First-principles data

Calculations on NaCuO2 in Cmc21 with PBE yield an atomic volume of 12 Å³ per atom. When NaCuO2 (C2/m) is measured, the volume is 11.45 Å³/atom (diffraction). Calculations on Hf2ZrTiN4 in Cm (-0.8% biaxial strain in the (001) plane) with PBE yield an atomic volume of 11 Å³ per atom. Calculations on Ag3Cu3Sn2 in Pm (+2% uniaxial strain along [100]) with PBE yield an atomic volume of 17 Å³ per atom. With PET-MAD-S 1.6 (machine-learned potential), we obtain for Mg2MoN2Cl in P-6m2 an atomic volume of 13 Å³ per atom.